Computed values

With r2SCAN+D3(BJ), we obtain for gallium(II) sulfide in R3̄m, #166 (-1% uniaxial strain along [0001]) a lattice constant a of 3.588 Å, a lattice constant c of 22.94 Å, a density of 3.964 g/cm³, a mean distance to the nearest neighbour of 2.328 Å, a shortest distance from S to its first shell of neighbours of 2.328 Å and a longest distance from S to its first shell of neighbours of 2.328 Å. As measured, unstrained GaS (3-layer polytype, R-3m) has a = 3.605, c = 23.45 Å (powder X-ray diffraction). As measured, unstrained GaS (hexagonal, P63/mmc) has a density of 3.75 g/cm³.
Calculations on PtAg2Cu4 in I4/mmm with rVV10 yield a calculated band gap of 0.0 eV.
Calculations on NaCrTiS₄ in Cm, #8 (at 2.5 GPa) with DFT-LDA yield a magnetic moment of 0.4 μB/atom.
Calculations on Fe₇Co in Im3̄m, #229 with DFT (PBEsol) yield a lowest optical phonon at the zone centre (negative if imaginary) of 183.1 cm⁻¹.
Calculations on KLi₂P in Fm3̄m, #225 with optPBE-vdW yield a lowest optical phonon at the zone centre (negative if imaginary) of 158.3 cm⁻¹.
With DFT (PBEsol), we obtain for BaLaAg₂Sb₂ in P3̄m1, #164 a lowest optical phonon at the zone centre (negative if imaginary) of 59.14 cm⁻¹, a resistivity from phonons at 300 K (in the basal plane) of 69.15 μΩ cm, a resistivity from phonons at 300 K (along c) of 463.8 μΩ cm, an electron-phonon coupling constant λ of 0.483 and an electrons' mean free path at 300 K of 3.248 nm.
With hybrid DFT (HSE06), we obtain for Cs₂SnCl₄Br₂ in I4/mmm, #139 a calculated band gap of 3.5 eV.
Calculations on ordered Sn₀.₃₇₅Ge₀.₆₂₅ in Cm, #8 with DFT (r2SCAN) yield a lowest optical phonon at the zone centre (negative if imaginary) of 42.25 cm⁻¹.
With DFT (r2SCAN), we obtain for ordered Ga₀.₂Sc₀.₈N in I4̄, #82 a volume of 14 Å³/atom.
With rVV10, we obtain for alpha-PbO in P4/nmm (+3% biaxial strain in the (110) plane) a volume of 22 Å³/atom. Measurements on unstrained PbO (P4/nmm) find a volume of 19.84 Å³/atom (diffraction).
With LDA (VWN), we obtain for ZrAgGa in P6̄m2, #187 a density of states within about 0.2 eV of the Fermi level of 0.701 states/eV per atom and a mean Fermi velocity of 3.711 10⁵ m/s.
With DFT (r2SCAN), we obtain for MoTiSe₄ in P6̄m2, #187 (remark: doubtful: it includes the strain energy of another functional's geometry) a formation energy of -0.9 eV/atom.
With DFT (r2SCAN), we obtain for Ga₂AlN₂Sb in Cm, #8 a density of 5.783 g/cm³, a mean distance to the nearest neighbour of 2.078 Å and a mean distance from Sb to its 4 nearest neighbours of 2.683 Å.
With rSCAN, we obtain for CaNi2Ga in R-3m a density of states within about 0.2 eV of the Fermi level of 0.603 states/eV per atom and a mean Fermi velocity of 4.599 10⁵ m/s.
With TM, we obtain for PdIn in P63/mmc (remark: doubtful) a mean Fermi velocity of 8.705 10⁵ m/s.
Calculations on YSc2Ga2N5 in I4/mmm with DFT (PBEsol) (remark: without LO-TO splitting) yield a highest zone-center phonon of 687 cm-1.
With MACE-MPA-0 (machine-learned potential), we obtain for AlB2-type CaSi2 in P6/mmm (at 5 GPa) a volume of 19 Å³/atom. Experimentally, CaSi2 (P-3m1) at ambient pressure has a volume of 22.25 Å³/atom (diffraction).
Calculations on Si₄C₃Ge in P4̄3m, #215 (+1.5% biaxial strain in the (001) plane) with DFT (r2SCAN) yield a volume of 13 Å³/atom.
With PET-OMat-S (machine-learned potential), we obtain for Ga₃As₂Sb in P31m, #157 a mean lattice thermal conductivity at 300 K of 13.84 W/(m K), a lattice thermal conductivity across the c axis at 300 K of 14.09 W/(m K), a lattice thermal conductivity along the c axis at 300 K of 13.35 W/(m K) and a mean lattice thermal conductivity at 300 K with a single isotope of each element of 14.04 W/(m K).
Calculations on La₂AlInO₆ in R3̄, #148 with SCAN+rVV10 yield an electron effective mass of 0.86 m_e.
With DFT (PBEsol), we obtain for IrBiS in Pca21 an electron effective mass of 0.87 m_e.
With DFT (PBEsol), we obtain for Hf₄ZnGaO₂ in P6̄m2, #187 (remark: without LO-TO splitting) a highest zone-center phonon of 422 cm-1.
Calculations on rock-salt indium arsenide in Fm3̄m, #225 (-2% biaxial strain in the (001) plane) with GFN1-xTB (tight binding) (remark: without LO-TO splitting) yield a highest zone-center phonon of 242 cm-1. Experimentally, unstrained InAs (F-43m) has a highest zone-centre phonon of 216.3 cm⁻¹ (Raman line scan).
Calculations on Ba₂SrSb₂ in P3̄m1, #164 with vdW-DF-cx yield a volume of 42 Å³/atom.
With AM05, we obtain for AlN in Fm-3m a calculated band gap of 4.4 eV. Measurements on AlN (phase not stated) find a band gap of 6.2 eV (298 K, second group's measurement, ±0.1 eV, optical absorption).
With PET-OMAD-S (machine-learned potential), we obtain for Y₂CuGa₃ in Cm, #8 a bulk modulus of 77 GPa.
Calculations on HfSiGe₂O₈ in C2/m, #12 with AM05 yield a hole mass (harmonic mean over directions) of 1.584 m_e.
Calculations on Ca4TiSiO8 in Cmmm with MACE-MPA-0 (machine-learned potential) yield a volume of 12 Å³/atom.
Calculations on Rb₄AlGa₃Si₂Ge₂ in Imm2, #44 (+1.6% uniaxial strain along [001]) with PET-MAD-S 1.6+D3(BJ) (machine-learned potential) (remark: without LO-TO splitting) yield a highest zone-center phonon of 435 cm-1.
Calculations on CaPtIn₂ in Cmcm, #63 with r2SCAN+SOC (remark: doubtful: it includes the strain energy of another functional's geometry) yield a formation energy of -0.8 eV/atom.
Calculations on Sc₂NbVO₇ in Cm, #8 with DFT (PBEsol) yield a bulk modulus of 128 GPa.
With DFT (PBEsol), we obtain for Li₆PO₅I in F4̄3m, #216 a calculated smallest direct gap of 5.299 eV.